First-principles data

Q: What does HSE give for a 2D sheet of GaInSe3?
A: The calculated band gap is 0.57 eV.

Measurements on unstrained SiC (3C, F-43m) find a band gap of 2.2 eV (298 K).
Q: What does GW (G0W0 from PBE) give for 3C-silicon carbide (+1% biaxial strain in the (111) plane, other dimensions held)?
A: The calculated band gap is 2.08 eV.

Task: estimate the SCAN result for 3R-MoSSe (remark: doubtful: it includes the strain energy of another functional's geometry).
Answer: formation energy -0.81 eV/atom

Task: estimate the HSE06@PBE result for ordered Mg0.5Zn0.5Te0.25Se0.75 (Fmm2, orthorhombic).
Answer: calculated smallest direct gap 2.381 eV

Task: estimate the PBEsol+D3 result for AlB7P8 (P-6m2) (at 4 GPa).
Answer: calculated band gap 0.00 eV

Q: What does GGA-PBEsol give for Ge2Si (C2/m) (+1% biaxial strain in the (001) plane)?
A: The energy relative to the unstrained cell is 2.116 meV/atom and the mean in-plane stress, positive in tension is 1.544 GPa.

Q: What does GGA-PBEsol give for SrTaNb2O6 (Amm2, orthorhombic) (-1% biaxial strain in the (100) plane)?
A: The density of states within about 0.2 eV of the Fermi level is 0.391 states/eV per atom.

Task: estimate the GGA-PBE result for Ba2NbPbO6 (P4/mmm, tetragonal).
Answer: formation energy -2.33 eV/atom

Measurements on Cu2ZnSnSe4 (I-4) find a formation enthalpy of -392 kJ/mol, or -0.5079 eV/atom (calorimetry of direct synthesis from the elements).
Q: What does MACE-MPA-0 (machine-learned potential) give for Cu2ZnSnSe4 (CZTSe) (I-42m, tetragonal)?
A: The formation energy is -0.40 eV/atom.

Task: estimate the GGA-PBEsol result for Hf2ZrC3 (P-3m1, trigonal).
Answer: lattice constant a 3.272 Å, lattice constant c 8.014 Å, density 10.82 g/cm³ and mean distance to the nearest neighbour 2.309 Å

Task: estimate the GGA-PBE result for Ag6GaBi (Pmm2, orthorhombic) (-0.75% biaxial strain in the (001) plane).
Answer: volume 19.7 Å³/atom

Task: estimate the rev-vdW-DF2 result for MnTiO2Br2 (Pmm2) (+2% uniaxial strain along [100]).
Answer: magnetic moment 0.83 μB/atom